Yb2Ti2O7 (Fd-3m)
functional: r2SCAN+rVV10
crystal cohesive energy: 6.63 eV atom⁻¹

B2 ruthenium aluminide
functional: HSE06+D3
cell parameter a: 2.935 Å
experimental value: a = 2.992 Å (quoted from Fleischer et al.)

monazite europium phosphate
functional: r2SCANh
atomic volume: 11.8 Å³ per atom
experimental value: volume 11.73 Å³/atom (diffraction)

β-potassium borohydride
functional: PET-MAD (a learned potential that was trained on r2SCAN), at its own relaxed structure and not DFT's
atomic volume: 11.8 Å³ per atom
experimental value: volume 12.01 Å³/atom (diffraction)